DFT results

crystal	symmetry	case	functional	result	experiment
ordered Li₃Sb₀.₅As₀.₅	I4₁/amd	-	r²SCAN	bulk modulus 36 GPa	-
Ti₄SiB₇	Cmcm	-	GGA-PBEsol	shear modulus 226 GPa; Young's modulus 518 GPa	-
Y₂Ge₂O₇(110) surface	C2/m	-	r²SCAN	surface energy 1.01 J/m²	-
Ba₂SrGe₂O₇	I4/mmm	-	r²SCAN	volume 13.2 Å³ per atom	-
MgAlVO4	Imma	-	r²SCAN	density 3.92 g/cm³; energy above competing phases 19 meV/atom; cohesive energy 6.04 eV/atom	-
ZnTiN₂	Pna2₁	-	HSE	calculated least direct gap 4.05 eV; density 4.89 g/cm³; energy above competing phases -30 meV/atom	-
Mg₄Al₆O₁₃	I4̄3m	-	r²SCAN	formation energy -3.11 eV per atom	-
RbZrAsSe	R3m	elements: metals	r²SCAN	energy of the cheapest swap of two unlike atoms 4.34 eV	-
NbAlB	Cmcm	-	r²SCAN	density 5.73 g/cm³; energy above competing phases 84 meV/atom; cohesive energy 5.99 eV/atom; states at Fermi level 0.38 per eV per atom	-
Ti₃WAl₂	P3̄m1	-	r²SCAN	bulk modulus 152 GPa	-
HfNiB₂	Cmcm	-	r²SCAN	bulk modulus 257 GPa	-
InTaO₃(100) surface	Fd3̄m	-	r²SCAN	surface energy 1.09 J/m²	-
Ti₃Cr₂Ge₃(101̄1) surface	P6₃/mcm	-	r²SCAN	work function 3.93 eV	-
MoO₃	Pnma	-	r2SCAN+U	volume 14.1 Å³ per atom	MoO3 (P21/c): volume 13.34 Å³/atom (diffraction)
guanajuatite (Bi₂Se₃)	-	-	r2SCAN+rVV10	shear modulus 14 GPa; Young's modulus 37 GPa	Bi2Se3 (R-3m): Young's modulus 70 GPa (film, on c-plane sapphire, approximate, Berkovich nanoindentation)
AgCuReCl₆	P2₁	-	HSE	calculated least direct gap 2.31 eV; calculated band gap with spin-orbit coupling 2.16 eV	-
BaLa₉Al₂N₈	P4mm	-	GGA-PBEsol	net magnetic moment 0.00 μB per atom	-
RaMo₆O₁₂	P1	-	HSE	volume 12.1 Å³ per atom	-
VSb₃O₆(SO₄)₄	P1	-	r2SCAN+rVV10	volume 12.0 Å³ per atom	-
ZnGaGeN₃	Cc	-	r2SCAN+rVV10	shear modulus 105 GPa; Young's modulus 267 GPa	-
trirutile-type Al₂TeO₆	-	-	HSE	calculated band gap 4.23 eV	-
Cd₄BeS₅	I4̄	-	r2SCANh	formation energy -0.90 eV per atom	-
CaRuGe	P4/nmm	-	r²SCAN	bulk modulus 71 GPa	-
Sc2PtGe6	Cmmm	(061) surface	r²SCAN	surface energy 1.06 J/m²	-
ZrNiSn	Pnma	-	r²SCAN	density 8.29 g/cm³; energy above competing phases 201 meV/atom; cohesive energy 5.09 eV/atom; states at Fermi level 0.44 per eV per atom	ZrNiSn (MgAgAs type, F-43m): density 7.81 g/cm³ (X-ray density, X-ray powder diffraction)
Ni2Zr25Br48	R3m	(0001) surface	r2SCAN+rVV10	surface energy 0.15 J/m²	-
BiW₂Se₄Br₃	P312	-	r²SCAN	density 6.71 g/cm³; energy above competing phases 26 meV/atom; cohesive energy 3.91 eV/atom	-
Sr₂TaO₃N	Immm	-	HSE	calculated band gap 1.84 eV	-
Ni(NO₃)₂	R3̄	-	r2SCAN+U+rVV10	formation energy -0.48 eV per atom	Ni(NO3)2 (phase not stated): formation enthalpy -99.2 kcal/mol (298 K)
CuIrO2	R-3m	-	r²SCAN	volume 12.2 Å³ per atom	-
Re₆OsCN₂	P6̄m2	-	r²SCAN	bulk modulus 420 GPa	-
SrZn₁₁	I4₁/amd	-	r²SCAN	net magnetic moment 0.00 μB per atom	-